Simulation summary

Crystal; Symmetry; System; Functional; Remark; Ionization potential [eV]; observed
(010)-oriented monoclinic SrCuBiS₃ surface; P2₁/m; 7.9 Å thick film; HLE16; -; 5.68; -
Ta2SnO6; C2/m; (110) surface, 14.1 Å film; OFR2; -; 5.47; -
ZnPSeS₂; -; 2D sheet; GGA-PBEsol; -; 5.77; -
MgVO3; Cmcm; (010) surface, 20.3 Å film; DFT-LDA; -; 4.51; -
Na3LaCl6; R-3; (11-20) surface, 3.5 Å film; HISS; -; 8.57; -
hexagonal MoSeTe; P6₃mc; 2D sheet, thickness of 2 layers; r2SCAN+D3(BJ); doubtful; 4.26; -
(110)-oriented monoclinic Ca₂Ge₃O₈ surface; C2/m; 15.4 Å thick film; GGA-PBEsol; -; 6.65; -
(010)-oriented monoclinic CsMgInAs₂ surface; C2/m; 4.4 Å thick film; MS0; -; 4.09; -
(112̄0)-oriented hexagonal ordered AlP₀.₅As₀.₅ surface; P6̄m2; 5.5 Å thick film; r²SCAN; -; 5.66; -
rutile MgF2; P42/mnm; (110) surface, 16.4 Å film; AM05; -; 8.48; -
(100)-oriented orthorhombic ordered In₀.₂Ga₀.₈As₀.₂Sb₀.₈ surface; Imm2; 8.7 Å thick film; r²SCAN; -; 4.87; -
SrUO4; R-3m; (11-20) surface, 3.9 Å film; MVS; -; 5.19; -
Ag4SiO4; P42/n; (001) surface, 7.0 Å film; GGA-PBEsol; -; 6.28; -
(100)-oriented monoclinic KGdPdO₃ surface; C2/m; 12.5 Å thick film; HSE; -; 4.29; -
Cd2HgS2Se; Imm2; (010) surface, 6.3 Å film; r²SCAN; -; 5.77; -
Mg2Cd2S3Se; Cm; (010) surface, 10.3 Å film; PBEsol+D3(BJ); -; 6.02; -
(101̄0)-oriented trigonal KRhSe₂ surface; P3̄m1; 9.9 Å thick film; LAK; -; 4.21; -
(001)-oriented tetragonal Cr₂TeO₆ surface; P4₂/mnm; 13.7 Å thick film; r²SCAN; -; 7.31; -
avogadrite (potassium tetrafluoroborate); Pnma; (100) surface plane, 13.0 Å thick film; MGGAC; -; 8.81; -
(010)-oriented monoclinic Ge₅Si surface; P2₁/m; H-passivated thin film, t = 6.0 Å; HSE; -; 4.94; -
(010)-oriented monoclinic Ba₂HgAsSb surface; P2₁/m; 4.7 Å thick film; HLE16; -; 4.28; -
(001)-oriented rocksalt tin selenide surface; -; 14.9 Å thick film; PBEsol+SOC; -; 4.07; SnSe (orthorhombic (GeS-type, Pnma)): ionisation energy = 4.92 eV ((100) face, XPS secondary cut-off)
(112̄0)-oriented trigonal ordered AlP₀.₂₅As₀.₂₅Sb₀.₅ surface; P3m1; 10.3 Å thick film; GGA-PBEsol; -; 5.01; -
(001)-oriented baryte-type cesium permanganate surface; -; 7.9 Å thick film; HSE; -; 8.34; -
(010)-oriented monoclinic CsHgBrI₂ surface; P2₁/m; 10.1 Å thick film; GGA-PBEsol; -; 5.97; -
(010)-oriented monoclinic Ga₃Al₃Sb₂PAs₃ surface; Cm; 18.4 Å thick film; r²SCAN; -; 5.15; -
(100)-oriented tetragonal BaMgBiH surface; P4/nmm; 9.4 Å thick film; HSE; -; 3.56; -
Al5P4Sb; I-4; (100) surface, 13.3 Å film; rev-vdW-DF2; -; 5.08; -
(100)-oriented monoclinic In₆PSb₅ surface; C2; 13.6 Å thick film; r²SCAN; -; 4.80; -
ordered HfPtS₁.₅Se₂.₅; -; neutral vacancy on the Se sublattice (site 2 of 3) in a sheet, 36-site supercell; r²SCAN; doubtful; 5.76; -
(010)-oriented monoclinic Sn₂BiSbSe₅ surface; Cm; 8.8 Å thick film; GGA-PBEsol; -; 4.58; -
PtS2Cl2; C2/m; sheet, 4 layers; HISS; -; 7.84; -